DFT results

| formula | space group | system | method | remark | result | expt. |
|---|---|---|---|---|---|---|
| rhombohedral Co2 Ni1 O6 Ti1 | R3 | - | PBEsol+U | - | magnetic moment 0.2 μB/atom | - |
| tetragonal Ag3 Cd1 Ti4 Zr4 | I4mm | - | AM05 | doubtful: it includes the strain energy of another functional's geometry | formation energy -0.1 eV/atom | - |
| tetragonal Co3 Mn1 Ni2 Pt2 | P-4m2 | under 4 GPa pressure | SevenNet-0 (machine-learned potential) | - | volume 12 Å³/atom | - |
| rhombohedral Ga2 Hg3 O6 | R-3c | lattice parameters set to Sr3Ga2O6 values | PBEsol | - | calculated smallest direct gap 1.215 eV | - |
| rhombohedral Pb7 S6 Te1 | R-3m | - | PBEsol | doubtful: the gap is so narrow that the bands may be inverted | electron effective mass 0.12 m_e | - |
| tetragonal N2 O5 Zr4 | I4cm | - | MACE-MPA-0+D3(BJ) (machine-learned potential) | - | volume 12 Å³/atom | - |
| tetragonal Al1 Nb4 Ti5 | P4/mmm | - | HSE06 | doubtful: it relaxed to a cell whose proportions differ from the given one's by over 8% | density of states within about 0.2 eV of the Fermi level 0.912 states/eV per atom | - |
| tetragonal Hf1 Mn4 Ti6 Zr1 | I4/mmm | under 15 GPa pressure | r2SCAN | - | volume 14 Å³/atom | - |
| triclinic C30H36Br2N2O4 | P-1 | under 1 GPa pressure | rVV10 | doubtful: the cell isn't fully relaxed | electron effective mass 3.09 m_e | - |
| L12 Fe3Pt | Pm-3m | ε_[110] = +3%, uniaxial | r2SCAN | - | volume 13 Å³/atom | unstrained Fe3Pt (Pm-3m): volume = 14.49 Å³/atom (diffraction) |
| B20 FeSi | - | under 12 GPa pressure | LDA | without LO-TO splitting | highest zone-center phonon 521 cm-1 | FeSi (cubic B20, P213) at ambient pressure: highest zone-centre phonon = 454 cm⁻¹ (single crystal, 4 K, far-infrared reflectivity) |
| cubic Bi1 Y1 | Pm-3m | - | PET-OMat-S (machine-learned potential) | doubtful: the cell is unstable against strain in DFT | elastic constant C11 19.71 GPa; elastic constant C12 70.43 GPa; elastic constant C44 -32.73 GPa | - |
| BeIn2SiN4 | I-42m | - | PBEsol | - | electron effective mass 0.19 m_e | - |
| Ti3Mo4 | I4/mmm | - | PBEsol | - | density of states within about 0.2 eV of the Fermi level 1.068 states/eV per atom; shear modulus (Hill average) 78.75 GPa; Young's modulus (Hill average) 207.0 GPa; elastic constant C11 355.9 GPa; elastic constant C12 115.5 GPa; elastic constant C13 118.6 GPa | - |
| cubic Al1 Ca6 O2 Sn1 | Fm-3m | - | PET-OMat-S (machine-learned potential) | - | bulk modulus 51 GPa | - |
| V2Au | C2/m | -0.5% biaxial strain in the (100) plane | HISS | - | calculated band gap 0.0 eV | - |